DFT results

- CsGeSb (P3m1): WC elastic constant C44 20.48 GPa, Poisson's ratio (Hill average) 0.264, longitudinal speed of sound in a polycrystal 3.109 km/s, transverse speed of sound in a polycrystal 1.761 km/s, elastic Debye temperature 178.1 K
- trigonal TaTi2Si3C6 (#156): PBEsol elastic constant C44 34.93 GPa, Poisson's ratio (Hill average) 0.336, longitudinal speed of sound in a polycrystal 7.581 km/s, transverse speed of sound in a polycrystal 3.767 km/s, elastic Debye temperature 553.6 K
- trigonal Ag2ZnGa2 (#164): MACE-MPA-0 (machine-learned potential) elastic constant C44 6.36 GPa, Poisson's ratio (Hill average) 0.406, longitudinal speed of sound in a polycrystal 3.272 km/s, transverse speed of sound in a polycrystal 1.299 km/s, elastic Debye temperature 164.8 K
- cubic Au3VTe4 (#215): HISS elastic constant C44 14.45 GPa, Poisson's ratio (Hill average) 0.285, longitudinal speed of sound in a polycrystal 2.522 km/s, transverse speed of sound in a polycrystal 1.383 km/s, elastic Debye temperature 145.8 K
- ScZr2Mg (I-4m2): PET-OMAD-S (machine-learned potential) elastic constant C44 49.79 GPa, Poisson's ratio (Hill average) 0.285, longitudinal speed of sound in a polycrystal 5.096 km/s, transverse speed of sound in a polycrystal 2.792 km/s, elastic Debye temperature 331.4 K
- TiCu2 (P6/mmm): EAM (force field) elastic constant C44 24.54 GPa, Poisson's ratio (Hill average) 0.316, longitudinal speed of sound in a polycrystal 4.830 km/s, transverse speed of sound in a polycrystal 2.504 km/s, elastic Debye temperature 346.0 K
- rhombohedral LiNbSeO6 (#146): PET-OMat-S (machine-learned potential) elastic constant C44 120.0 GPa, Poisson's ratio (Hill average) 0.185, longitudinal speed of sound in a polycrystal 7.324 km/s, transverse speed of sound in a polycrystal 4.555 km/s, elastic Debye temperature 674.7 K
- trigonal BaCaAu2P2 (#164): PET-MAD-S 1.6 (machine-learned potential) elastic constant C44 32.34 GPa, Poisson's ratio (Hill average) 0.255, longitudinal speed of sound in a polycrystal 3.934 km/s, transverse speed of sound in a polycrystal 2.255 km/s, elastic Debye temperature 261.6 K
- tetragonal Ti2TaIr (#131): PET-MAD-S 1.6 (machine-learned potential) elastic constant C44 71.71 GPa, Poisson's ratio (Hill average) 0.332, longitudinal speed of sound in a polycrystal 4.605 km/s, transverse speed of sound in a polycrystal 2.309 km/s, elastic Debye temperature 305.0 K
- W3Mo5 (P4mm): EAM (force field) elastic constant C44 127.2 GPa, Poisson's ratio (Hill average) 0.296, longitudinal speed of sound in a polycrystal 5.848 km/s, transverse speed of sound in a polycrystal 3.148 km/s, elastic Debye temperature 417.0 K
- hexagonal YNiSb (#194): PBEsol elastic constant C44 51.29 GPa, Poisson's ratio (Hill average) 0.314, longitudinal speed of sound in a polycrystal 4.598 km/s, transverse speed of sound in a polycrystal 2.394 km/s, elastic Debye temperature 292.1 K
- LaCl2I (R-3m): PET-OMAD-S+D3(BJ) (machine-learned potential) elastic constant C44 19.26 GPa, Poisson's ratio (Hill average) 0.335
- rhombohedral In2Al3P2As3 (#160): PET-MAD-S 1.6 (machine-learned potential) elastic constant C44 31.41 GPa, Poisson's ratio (Hill average) 0.273, Vickers hardness (empirical estimate) 5.366 GPa, longitudinal speed of sound in a polycrystal 5.248 km/s, transverse speed of sound in a polycrystal 2.934 km/s, elastic Debye temperature 337.0 K
- trigonal SrYPt2Ga2 (#164): MACE-MPA-0 (machine-learned potential) elastic constant C44 27.02 GPa, Poisson's ratio (Hill average) 0.325, longitudinal speed of sound in a polycrystal 3.479 km/s, transverse speed of sound in a polycrystal 1.771 km/s, elastic Debye temperature 209.1 K
- Ga2Al4P3Sb3 (P3m1): PBEsol elastic constant C44 27.03 GPa, Poisson's ratio (Hill average) 0.279, Vickers hardness (empirical estimate) 4.956 GPa, longitudinal speed of sound in a polycrystal 5.185 km/s, transverse speed of sound in a polycrystal 2.869 km/s, elastic Debye temperature 327.7 K
- tetragonal Sc2AgAl (#123): PET-OMat-S (machine-learned potential) elastic constant C44 64.41 GPa, Poisson's ratio (Hill average) 0.299, longitudinal speed of sound in a polycrystal 5.159 km/s, transverse speed of sound in a polycrystal 2.763 km/s, elastic Debye temperature 339.2 K
- tetragonal AgHg2GaTe4 (#121): PET-OMAD-S+D3(BJ) (machine-learned potential) elastic constant C44 19.99 GPa, Poisson's ratio (Hill average) 0.369, longitudinal speed of sound in a polycrystal 3.026 km/s, transverse speed of sound in a polycrystal 1.378 km/s, elastic Debye temperature 147.2 K
- HfTeH2 (I4mm): PBEsol elastic constant C44 57.38 GPa, Poisson's ratio (Hill average) 0.209, longitudinal speed of sound in a polycrystal 4.388 km/s, transverse speed of sound in a polycrystal 2.661 km/s, elastic Debye temperature 359.0 K, hole mass (harmonic mean over directions) 0.742 m_e
- rhombohedral V2CAl (#166): SevenNet-0 (machine-learned potential) elastic constant C44 46.08 GPa, Poisson's ratio (Hill average) 0.364, longitudinal speed of sound in a polycrystal 7.053 km/s, transverse speed of sound in a polycrystal 3.262 km/s, elastic Debye temperature 476.0 K; vs expt.: V2CAl (211 MAX phase, P63/mmc): Poisson's ratio 0.2, transverse speed of sound 4913 m/s; V2CAl (P63/mmc): longitudinal speed of sound 7.989 km/s (polycrystal, ultrasonic speeds of sound), Debye temperature 658 K (polycrystal, calorimetric, low-temperature heat capacity)
- In4P2AsSb (P3m1): PET-OMat-S (machine-learned potential) elastic constant C44 19.70 GPa, Poisson's ratio (Hill average) 0.295, Vickers hardness (empirical estimate) 3.373 GPa, longitudinal speed of sound in a polycrystal 3.911 km/s, transverse speed of sound in a polycrystal 2.108 km/s, elastic Debye temperature 226.4 K
- hexagonal AlB2 (#191): PET-OMAD-S (machine-learned potential) elastic constant C44 26.82 GPa, highest zone-centre vibration of the computed cell 937.7 cm⁻¹, Poisson's ratio (Hill average) 0.262, longitudinal speed of sound in a polycrystal 10.11 km/s, transverse speed of sound in a polycrystal 5.740 km/s, elastic Debye temperature 932.6 K
- tetragonal Hf2PdCu2 (#139): SevenNet-l3i5 (machine-learned potential) elastic constant C44 39.25 GPa, Poisson's ratio (Hill average) 0.408
- tetragonal Y3Si2 (#127): PET-OMat-S (machine-learned potential) elastic constant C44 61.09 GPa, Poisson's ratio (Hill average) 0.262, longitudinal speed of sound in a polycrystal 5.312 km/s, transverse speed of sound in a polycrystal 3.015 km/s, elastic Debye temperature 347.3 K
- Sc6AlN7 (I4/mmm): PET-OMAD-S (machine-learned potential) elastic constant C44 169.5 GPa, Poisson's ratio (Hill average) 0.171, longitudinal speed of sound in a polycrystal 9.771 km/s, transverse speed of sound in a polycrystal 6.157 km/s, elastic Debye temperature 912.9 K
- PbRuTeO6 (P312): SOGGA elastic constant C44 42.03 GPa, largest spin moment on one atom 1.385 μB, Poisson's ratio (Hill average) 0.309, longitudinal speed of sound in a polycrystal 4.799 km/s, transverse speed of sound in a polycrystal 2.523 km/s, elastic Debye temperature 348.1 K
- BaAg2Sn3 (P6/mmm): PBEsol elastic constant C44 12.31 GPa, Drude plasma energy (mean over directions) 6.582 eV, Drude plasma energy (in the basal plane) 6.672 eV, Drude plasma energy (along c) 6.398 eV, resistivity times mean free path, ρλ (mean over directions) 12.29 10⁻¹⁶ Ω m², resistivity times mean free path, ρλ (in the basal plane) 11.92 10⁻¹⁶ Ω m²
- rhombohedral CuAl4Si (#166): PET-OMAD-S (machine-learned potential) elastic constant C44 26.10 GPa, Poisson's ratio (Hill average) 0.336, longitudinal speed of sound in a polycrystal 6.263 km/s, transverse speed of sound in a polycrystal 3.112 km/s, elastic Debye temperature 407.7 K
- tetragonal Sc7GaN8 (#123): PET-OMAD-S (machine-learned potential) elastic constant C44 162.3 GPa, Poisson's ratio (Hill average) 0.179, longitudinal speed of sound in a polycrystal 9.231 km/s, transverse speed of sound in a polycrystal 5.772 km/s, elastic Debye temperature 852.2 K
- rhombohedral SrNiCuAl (#160): PET-OMat-S (machine-learned potential) elastic constant C44 15.16 GPa, Poisson's ratio (Hill average) 0.301, longitudinal speed of sound in a polycrystal 4.478 km/s, transverse speed of sound in a polycrystal 2.389 km/s, elastic Debye temperature 289.8 K
- trigonal CaCd2As2 (#164): PET-OMAD-S (machine-learned potential) elastic constant C44 26.54 GPa, Poisson's ratio (Hill average) 0.267, longitudinal speed of sound in a polycrystal 3.986 km/s, transverse speed of sound in a polycrystal 2.246 km/s, elastic Debye temperature 259.9 K
- hexagonal Nb2AlN (#194): PET-OMat-S (machine-learned potential) elastic constant C44 136.0 GPa, Poisson's ratio (Hill average) 0.310, longitudinal speed of sound in a polycrystal 6.612 km/s, transverse speed of sound in a polycrystal 3.467 km/s, elastic Debye temperature 476.1 K
- Al3Co2 (P-3m1): EAM (force field) elastic constant C44 65.67 GPa, Poisson's ratio (Hill average) 0.303, longitudinal speed of sound in a polycrystal 6.846 km/s, transverse speed of sound in a polycrystal 3.638 km/s, elastic Debye temperature 508.4 K